DFT results

C54 TiGe2 (Fddd), -1% biaxial strain in the (100) plane by PET-OMat-S (machine-learned potential) => volume 16 Å³ per atom; vs measured: unstrained TiGe2 (Fddd): volume = 15.97 Å³/atom (diffraction)
Cu2S (C2/m) by rVV10 => volume 15 Å³ per atom; vs measured: Cu2S (P43212): volume = 15.02 Å³/atom (diffraction)
SnCdPb₂Se₄ (#160), -1.6% [0001] uniaxial strain by DD-PBE0 => theoretical smallest direct gap 0.423 eV
Tl₂NaRbSi₂ (#99) by PET-OMat-S (machine-learned potential) => shear modulus (Hill average) 7.26 GPa, Young's modulus (Hill average) 18.93 GPa, elastic constant C11 36.34 GPa, elastic constant C12 22.24 GPa, elastic constant C13 11.23 GPa, elastic constant C33 12.72 GPa
Pd₂LaBa (#123) by GAM => formation energy -0.5 eV per atom
Zn₅HgCdS₇ (#160) by CAM-B3LYP => volume 22 Å³ per atom
BaNa₄Sb₂ (#166) by PBEsol => formation energy -0.6 eV per atom
InCu₂Ca (#225) by PET-OMAD-S (machine-learned potential) => volume 18 Å³ per atom